Computed values

compound, symmetry, theory, result, experiment
rhombohedral Mg3 O5 Se1 Zn3, R32, r2SCAN meta-GGA, D_calc 4.544 g/cm³; average nearest-neighbor distance 2.004 Å; cell length a 6.319 Å; c lattice constant 13.57 Å; mean O–neighbor distance (5 nearest neighbors) 2.132 Å; mean Se–neighbor distance (5 nearest neighbors) 2.417 Å, -
monoclinic As2 Bi3 P2 Sb1 Sc8, C2/m, r2SCAN meta-GGA, D_calc 5.932 g/cm³; average nearest-neighbor distance 2.779 Å; cell length a 13.96 Å; cell parameter along the b axis 7.993 Å; c lattice constant 8.119 Å; β angle of the conventional unit cell 125.3 deg, -
monoclinic Cd2 S5 Se3 Te2 Zn8, C2, r2SCAN meta-GGA, D_calc 4.997 g/cm³; average nearest-neighbor distance 2.422 Å; cell length a 5.704 Å; cell parameter along the b axis 28.61 Å; c lattice constant 5.704 Å; β angle of the conventional unit cell 90.53 deg, -
orthorhombic Au2 Nb3 Ta1, Imma, r2SCAN meta-GGA, D_calc 13.30 g/cm³; average nearest-neighbor distance 2.828 Å; cell length a 4.763 Å; cell parameter along the b axis 4.764 Å; c lattice constant 18.79 Å; mean Nb–neighbor distance (14 nearest neighbors) 3.048 Å, -
Ba3SrSe3Te, Pmmm, r2SCAN meta-GGA, D_calc 4.836 g/cm³; average nearest-neighbor distance 3.295 Å; cell length a 4.721 Å; cell parameter along the b axis 6.650 Å; c lattice constant 9.452 Å; mean Ba–neighbor distance (6 nearest neighbors) 3.346 Å, -
tetragonal Cl1 I5 Rb2 W1, I4mm, r2SCAN meta-GGA, D_calc 4.777 g/cm³; average nearest-neighbor distance 2.922 Å; cell length a 8.229 Å; c lattice constant 10.52 Å; average distance from I to the nearest atom 2.756 Å, -
orthorhombic Co4 Ni5 Pt1, Amm2, r2SCAN meta-GGA, D_calc 10.78 g/cm³; average nearest-neighbor distance 2.477 Å; cell length a 3.514 Å; cell parameter along the b axis 3.519 Å; c lattice constant 18.04 Å; mean Pt–neighbor distance (12 nearest neighbors) 2.546 Å, -
monoclinic Br2 Cl4 Lu1 Sc1, C2, r²SCAN+D3(BJ), D_calc 3.784 g/cm³; average nearest-neighbor distance 2.546 Å; cell length a 6.508 Å; cell parameter along the b axis 11.65 Å; c lattice constant 6.365 Å; β angle of the conventional unit cell 108.5 deg, -
hexagonal Hf1 Ru6 Zn1, P6̄m2, r2SCAN meta-GGA, D_calc 12.27 g/cm³; average nearest-neighbor distance 2.666 Å; cell length a 5.545 Å; c lattice constant 4.320 Å; mean Ru–neighbor distance (12 nearest neighbors) 2.732 Å, -
monoclinic Cu2 Ni1 Sb2 Sn2, Cm, DFT (PBEsol), D_calc 8.083 g/cm³; average nearest-neighbor distance 2.580 Å; mean Sn–neighbor distance (6 nearest neighbors) 2.779 Å; mean Sb–neighbor distance (6 nearest neighbors) 2.775 Å, -
orthorhombic Au1 Co2 Cu2 Hf3, Ama2, r2SCAN meta-GGA, D_calc 12.89 g/cm³; average nearest-neighbor distance 2.574 Å; cell length a 6.334 Å; cell parameter along the b axis 11.71 Å; c lattice constant 6.792 Å; mean Au–neighbor distance (12 nearest neighbors) 2.901 Å, -
Ag6BiSbS4Se4, P1, r2SCAN meta-GGA, D_calc 5.664 g/cm³; average nearest-neighbor distance 2.499 Å; cell length a 7.216 Å; cell parameter along the b axis 7.252 Å; c lattice constant 8.424 Å; mean Sb–neighbor distance (4 nearest neighbors) 2.467 Å, -
orthorhombic Au1 Cu1 Mg3 Y2, Amm2, r2SCAN meta-GGA, D_calc 5.218 g/cm³; average nearest-neighbor distance 2.881 Å; cell length a 3.547 Å; cell parameter along the b axis 4.451 Å; c lattice constant 20.61 Å; mean Cu–neighbor distance (9 nearest neighbors) 2.890 Å, -
orthorhombic Ag2 Pt5 Rh2, Imm2, r2SCAN meta-GGA, D_calc 16.83 g/cm³; average nearest-neighbor distance 2.725 Å; cell length a 3.963 Å; cell parameter along the b axis 8.300 Å; c lattice constant 8.381 Å; mean Rh–neighbor distance (12 nearest neighbors) 2.777 Å, -
NbTaW7, Fmm2, r2SCAN meta-GGA, D_calc 17.62 g/cm³; average nearest-neighbor distance 2.737 Å; cell length a 3.195 Å; cell parameter along the b axis 13.57 Å; c lattice constant 13.57 Å; mean W–neighbor distance (8 nearest neighbors) 2.764 Å, -
monoclinic O1 S3 Si2, C2, HSE06 hybrid DFT, D_calc 2.244 g/cm³; average nearest-neighbor distance 1.876 Å; cell length a 9.645 Å; cell parameter along the b axis 5.689 Å; c lattice constant 5.256 Å; β angle of the conventional unit cell 120.2 deg, -
N-phase NaNbO₃, -, r2SCAN meta-GGA, D_calc 4.547 g/cm³; cell length a 5.488 Å; c lattice constant 13.77 Å; mean Nb–neighbor distance (6 nearest neighbors) 2.002 Å, "a = 5.481, c = 13.685 Å (12 K, neutron powder diffraction); NaNbO3 (orthorhombic, Pbcm): density 4.55 g/cm³"
tetragonal Ge1 Se8 Si1 Zn4, I4̄, HSE06 hybrid DFT, D_calc 4.951 g/cm³; average nearest-neighbor distance 2.363 Å; cell length a 8.825 Å; c lattice constant 8.560 Å; mean Si–neighbor distance (4 nearest neighbors) 2.289 Å; mean Ge–neighbor distance (4 nearest neighbors) 2.365 Å, -
Mg4Zr4Pd7Pt, Cm, r2SCAN meta-GGA, D_calc 8.145 g/cm³; average nearest-neighbor distance 2.695 Å; cell length a 18.76 Å; cell parameter along the b axis 4.387 Å; c lattice constant 7.596 Å; β angle of the conventional unit cell 113.9 deg, -
monoclinic Ca1 Cu3 Ge2 O12 Si2, C2/m, HSE06 hybrid DFT, D_calc 5.862 g/cm³; average nearest-neighbor distance 1.871 Å; cell length a 9.988 Å; cell parameter along the b axis 7.080 Å; c lattice constant 7.066 Å; β angle of the conventional unit cell 135.0 deg, -
tetragonal Ag1 Cd1 Mg1 Sc3, I4/mmm, r2SCAN meta-GGA, D_calc 4.886 g/cm³; average nearest-neighbor distance 3.005 Å; cell length a 4.912 Å; c lattice constant 21.38 Å; mean Mg–neighbor distance (14 nearest neighbors) 3.257 Å; mean Cd–neighbor distance (14 nearest neighbors) 3.260 Å, -
YSc2Hf3Ir6, Immm, r2SCAN meta-GGA, D_calc 14.78 g/cm³; average nearest-neighbor distance 2.786 Å; cell length a 4.468 Å; cell parameter along the b axis 7.015 Å; c lattice constant 13.39 Å; mean Sc–neighbor distance (14 nearest neighbors) 3.007 Å, -
orthorhombic Ag1 Cu1 Ga4 V1 Zr1, Pmm2, r2SCAN meta-GGA, D_calc 7.741 g/cm³; average nearest-neighbor distance 2.691 Å; mean Cu–neighbor distance (12 nearest neighbors) 2.759 Å; mean Ag–neighbor distance (12 nearest neighbors) 2.759 Å, -
monoclinic K2 Mg1 S3 Se1 Zr1, Pm, r2SCAN meta-GGA, D_calc 3.208 g/cm³; average nearest-neighbor distance 2.746 Å; cell length a 6.750 Å; cell parameter along the b axis 3.862 Å; c lattice constant 7.667 Å; β angle of the conventional unit cell 107.2 deg, -
triclinic Br3 Cl1 I4 Zr2, P1, HSE06+D3, D_calc 4.130 g/cm³; average nearest-neighbor distance 2.604 Å; cell length a 7.076 Å; cell parameter along the b axis 7.875 Å; c lattice constant 7.890 Å; average distance from Br to the nearest atom 2.475 Å, -
Na5LiBi2O8, Cmmm, r2SCAN meta-GGA, D_calc 5.492 g/cm³; average nearest-neighbor distance 2.136 Å; cell length a 6.325 Å; cell parameter along the b axis 10.11 Å; c lattice constant 6.316 Å; mean Li–neighbor distance (6 nearest neighbors) 2.444 Å, -
cubic Co11 Pb4 Si1, Pm3̄m, DFT (PBEsol), D_calc 11.73 g/cm³; average nearest-neighbor distance 2.551 Å; cell length a 5.972 Å; mean Si–neighbor distance (8 nearest neighbors) 2.515 Å; mean Pb–neighbor distance (8 nearest neighbors) 2.587 Å, -
orthorhombic N1 O3 Sb1 Sr2, Cmcm, HSE06 hybrid DFT, D_calc 5.823 g/cm³; average nearest-neighbor distance 2.137 Å; cell length a 12.47 Å; cell parameter along the b axis 5.730 Å; c lattice constant 5.730 Å; mean Sb–neighbor distance (6 nearest neighbors) 2.020 Å, -
V3MoN4, P-6m2, r2SCAN meta-GGA, D_calc 7.083 g/cm³; average nearest-neighbor distance 2.082 Å; cell length a 5.546 Å; c lattice constant 2.683 Å; mean Mo–neighbor distance (6 nearest neighbors) 2.122 Å; mean V–neighbor distance (6 nearest neighbors) 2.078 Å, -
monoclinic Ir3 Ni2 Pt2 Ru1 Si8, Cm, r2SCAN meta-GGA, D_calc 11.09 g/cm³; average nearest-neighbor distance 2.390 Å; cell length a 11.66 Å; cell parameter along the b axis 7.089 Å; c lattice constant 5.929 Å; β angle of the conventional unit cell 120.5 deg, -
orthorhombic Al4 Cu7 Pt1 Ru2, Amm2, r2SCAN meta-GGA, D_calc 8.613 g/cm³; average nearest-neighbor distance 2.535 Å; cell length a 3.825 Å; cell parameter along the b axis 3.824 Å; c lattice constant 25.05 Å; mean Cu–neighbor distance (12 nearest neighbors) 2.597 Å, -
orthorhombic Co1 Ni4 Pd2 Pt2, Imm2, r2SCAN meta-GGA, D_calc 12.82 g/cm³; average nearest-neighbor distance 2.557 Å; cell length a 3.691 Å; cell parameter along the b axis 7.930 Å; c lattice constant 7.933 Å; mean Pt–neighbor distance (12 nearest neighbors) 2.643 Å, -